Calculated properties

The (11-20) surface of MgZnO2 (R-3m) (4.5 Å film) was studied in PBEsol, where its electron affinity (EA) equals 4.02 eV. Measurements on bulk AlP (F-43m) find a smallest direct gap of 3.62 eV. Within HSE06, a wurtzite aluminum phosphide(10-10) slab (10.1 Å film) is found to have a calculated E_g (direct) of 2.708 eV. Within PET-OMat-S (machine-learned potential), a L12 NiFe3(111) slab (Pm-3m) (10.0 Å film) is found to have a γ_surf of 2.26 J m⁻². As measured, MgGeO3 (Pbca) has an optical gap of 5.68 eV (polycrystal, 295 K, diffuse reflectance). magnesium metagermanate ilmenite was studied in PBEsol, where its calculated energy gap equals 3.92 eV. Within r2SCAN+D3(BJ), a GaInNAs(11-20) slab (P3m1) (3.6 Å film) (remark: doubtful: it includes the strain energy of another functional's geometry) is found to have a γ_surf of 0.12 J m⁻². A substitutional Ge impurity at the Si site in NbSiAs (P4/nmm) (1 in 8) was studied in SevenNet-0 (machine-learned potential), where its energy of substitution equals 0.42 eV. a TlNi2S2(101) slab (I4/mmm) (10.7 Å film) was studied in r2SCAN, where its density of electronic states g(E) within roughly 0.2 eV on either side of the Fermi level equals 0.866 states/eV per atom. A two-dimensional (2D) nanosheet of GeSb2SeTe3 (R3m) (1 layer) was studied in r2SCAN+rVV10 (remark: doubtful: it includes the strain energy of another functional's geometry), where its E_form equals -0.06 eV atom⁻¹. A neutral Ag vacancy defect in In4CuAg (I422) (24-atom cell, from the pure elements) was studied in r2SCAN+SOC (remark: doubtful: it includes the strain energy of another functional's geometry), where its formation enthalpy equals 0.29 eV. Within HSE06, C substituting for N (site 6 of 6) in GaAl5N6 (Cm) (8.33% C) is found to have a calculated largest energy gap near the Fermi level of 3.166 eV, a calculated HOMO-LUMO gap of 0.000 eV, a net μ_spin per cell of 1 Bohr magnetons and a maximum site-projected spin moment of 0.335 Bohr magnetons. A substitutional In impurity at the Si site in ε-FeSi-type nickel monosilicide (25% In) was studied in r2SCAN, where its density of electronic states g(E) within roughly 0.4 eV on either side of the Fermi level equals 0.334 states/eV per atom. A neutral interstitial O atom in PbZn (Pm-3m) (32-atom cell) was studied in r2SCAN, where its density of electronic states g(E) within roughly 0.4 eV on either side of the Fermi level equals 0.427 states/eV per atom.